Computed values

ordered BeSe0.4Te0.6 (I-4m2, no. 119) | PBEsol+D3(BJ) | V/N: 19.3 Å3/atom
BeHg4S5 (I-4) | PET-OMAD-S+D3(BJ) (machine-learned potential) | elastic stiffness c44: 29.45 GPa | Poisson's ratio (Voigt–Reuss–Hill average): 0.369 | longitudinal acoustic velocity (polycrystalline average): 3.595 km s⁻¹ | transverse elastic wave velocity in the polycrystal: 1.638 km s⁻¹ | Θ_D (elastic): 197.0 K
CdTiSO6 (P312) | mTASK (remark: doubtful) | m_h* (harmonic average over directions): 2.343 mₑ
VPt (P4/mmm), +2% biaxial strain in the (001) plane | PET-OMat-S (machine-learned potential) | frequency of the lowest Γ-point optical mode (negative values denote imaginary frequencies): 158.0 1/cm
Pd1 Sb1 Sn1 (F-43m, no. 216) | PET-OMat-S (machine-learned potential) (remark: without LO-TO splitting) | highest-frequency Γ mode without LO–TO splitting: 116 1/cm
fluorite-type PtGa2 (Fm-3m, no. 225), +1% uniaxial deformation along [001] | r²SCAN | mass density: 10.63 g/cm³ | mean nearest-neighbour (NN) spacing: 2.570 Å | shortest Pt–neighbor distance in the first coordination shell: 2.570 Å | largest Pt–ligand distance in the first coordination shell: 2.570 Å | average lateral strain: -0.453 %
MnP-type NiSi, -1% uniaxial deformation along [001] | AM05 | V/N: 11.7 Å3/atom [observed: unstrained NiSi (Pnma): volume 12.15 Å³/atom (diffraction)]
Pt1 S1 Se3 Zr1 (Pm, no. 6), with the lattice vectors of TiPtSSe3 | rVV10 (remark: without LO-TO splitting) | highest-frequency Γ mode without LO–TO splitting: 379 1/cm
thortveitite-type Sc2Ge2O7, (100) biaxial strain, ε = +3% | r2SCAN+D3(BJ)-ATM | average high-frequency dielectric constant: 3.583 | n_avg (long-wavelength limit, mean over directions): 1.893 [observed: unstrained Sc2Ge2O7 (C2/m): refractive index 1.847]
Ag1 Au3 Nb1 (Cm, no. 8) | PET-OMat-S (machine-learned potential) | transverse elastic wave velocity in the polycrystal: 1.458 km s⁻¹ | Θ_D (elastic): 188.0 K
Al1 B7 N8 (P3m1, no. 156), (0001) biaxial strain, ε = -1% | PET-OMat-S (machine-learned potential) | strain energy E_s: 3.781 meV per atom | average in-plane normal stress (+ tensile, − compressive): -9.499 GPa
Ge1 S4 Sb2 (R-3m, no. 166) | DFT-LDA (remark: without LO-TO splitting) | highest-frequency Γ mode without LO–TO splitting: 290 1/cm
ScAgSeTe (R-3m) | HSE | calculated lowest direct bandgap: 2.119 eV
ordered AlAs0.25Sb0.75 (Amm2, no. 38), pressure: 2 GPa | GGA-PBEsol | V/N: 26.8 Å3/atom
C4 Ge1 Hf1 Ti2 (P3m1, no. 156) | GGA-PBEsol (remark: doubtful) | average high-frequency dielectric constant: 18.53 | n_avg (long-wavelength limit, mean over directions): 4.305
NaO (P63/mmc), at 4.5 GPa | GGA-PBEsol | frequency of the lowest Γ-point optical mode (negative values denote imaginary frequencies): 122.4 1/cm | average high-frequency dielectric constant: 2.717 | n_avg (long-wavelength limit, mean over directions): 1.648 | optical anisotropy Δn (n_e − n_o): 0.209
Ca1 H1 N1 Sr1 (R3m, no. 160) | HSE | formation energy from the elements: -0.70 eV atom⁻¹
Hg2 Mg1 Mn2 Te5 (Imm2, no. 44), with the lattice vectors of MgCd2Hg2Te5 | r2SCAN50 | calculated band gap: 3.33 eV
Mg1 S3 Zn2 (P3m1, no. 156) | DFT-LDA | m_h* (harmonic average over directions): 0.426 mₑ
ordered Ga0.25Al0.75N (P3m1, no. 156), pressure: 10 GPa | r²SCAN | calculated band gap: 4.24 eV [observed: Ga0.25Al0.75N (alloy, wurtzite, P63mc): band gap 5.25 eV (film, 300 K, deep-UV photoluminescence)]
Ti3TaC (Pm-3m) | LDA+SOC (remark: without LO-TO splitting) | highest-frequency Γ mode without LO–TO splitting: 637 1/cm
ordered HgSe0.6Te0.4 (R3m, no. 160) | MACE-MPA-0 (machine-learned potential) (remark: without LO-TO splitting) | highest-frequency Γ mode without LO–TO splitting: 153 1/cm
ordered TaW0.5Mo0.5 (P4mm, no. 99) | EAM (force field) | bulk modulus B_0: 232 GPa
rhombohedral perovskite KNbO3 | HSE | V/N: 13.0 Å3/atom [observed: KNbO3 (P4mm): volume 12.98 Å³/atom (diffraction)]